crystal & space group & system & experiment & theory & remark & result \\
\hline
cubic PtGe & F-43m & at 4 GPa & PtGe (Pnma) at ambient pressure: volume 16.14 Å³/atom (diffraction) & DFT-PBEsol & - & mean atomic volume 20.7 Å3/atom \\
cubic WN & F-43m & - & WN (δ, WC-type, P-6m2): formation enthalpy -24.5 kJ/mol (298 K) & MACE-MPA-0 (machine-learned potential) & - & formation enthalpy 0.10 eV per atom \\
β-Si3N4 & - & +2.4% biaxial strain in the (0001) plane, other dimensions held & - & MACE-MPA-0 (machine-learned potential) & - & strain energy per atom 20.96 meV per atom; mean in-plane normal stress in the tension-positive convention 12.52 GPa \\
BaCo2CN & Fmmm & -3% biaxial strain in the (001) plane & - & MACE-MPA-0 (machine-learned potential) & - & strain energy per atom 32.10 meV per atom; mean in-plane normal stress in the tension-positive convention -10.66 GPa \\
NiAgCuAl & F-43m & - & - & EAM (force field) & - & mean atomic volume 14.3 Å3/atom \\
trigonal Cd2AsI & P3m1 & - & - & PET-OMat-S (machine-learned potential) & - & C44 1.98 GPa; Poisson's ratio from the Hill-averaged bulk and shear moduli 0.430 \\
rhombohedral Cd5S3Se2 & R3m & +2% biaxial strain in the (0001) plane & - & PET-OMAD-S+D3(BJ) (machine-learned potential) & - & strain energy per atom 5.603 meV per atom; mean in-plane normal stress in the tension-positive convention 1.788 GPa \\
AlSb & F-43m & - & volume 28.86 Å³/atom (diffraction) & r2SCAN+D3(BJ) & - & mean atomic volume 29.0 Å3/atom \\
tetragonal W2CoNi & P4/mmm & - & - & DFT-PBEsol & not the ground state & density of electronic states g(E) within roughly 0.2 eV on either side of the Fermi level 1.226 states/eV per atom; spin polarization near the Fermi level 0.24 %; largest local spin magnetic moment μ_spin 0.263 μ_B \\
tetragonal MgCd4S5 & I-4 & - & - & PET-MAD-S 1.6 (machine-learned potential) & - & C44 24.90 GPa; Poisson's ratio from the Hill-averaged bulk and shear moduli 0.379; speed of sound (longitudinal, polycrystalline) 4.386 km s⁻¹; transverse elastic wave velocity in the polycrystal 1.939 km s⁻¹; Debye temperature derived from elastic moduli 223.5 K \\
rhombohedral NaLiP2F12 & R-3m & - & - & SevenNet-0 (machine-learned potential) & without LO-TO splitting & highest-frequency Γ mode without LO–TO splitting 854 cm-1 \\
orthorhombic Co3NiSi8 & Cmmm & -1.6% biaxial strain in the (001) plane & - & PET-MAD-S 1.6 (machine-learned potential) & - & mean atomic volume 12.3 Å3/atom \\
orthorhombic SrZn2Si2 & Imm2 & - & - & PBEsol+D3 & - & density of electronic states g(E) within roughly 0.2 eV on either side of the Fermi level 0.250 states/eV per atom \\
hexagonal LaCl3 & P63/m & - & - & DFT-PBE & - & mean atomic volume 27.4 Å3/atom \\
orthorhombic BN & Fmm2 & +0.75% biaxial strain in the (010) plane & - & GFN1-xTB (tight binding) & - & lowest optical phonon frequency at Γ (imaginary shown as negative) 643.0 cm-1 \\
NbMoS3Se & P3m1 & +0.5% uniaxial strain along [1-100] & - & GFN1-xTB (tight binding) & - & density of electronic states g(E) within roughly 0.2 eV on either side of the Fermi level 0.788 states/eV per atom; strain energy per atom 0.190 meV per atom; uniaxial normal stress (compression negative) 0.574 GPa \\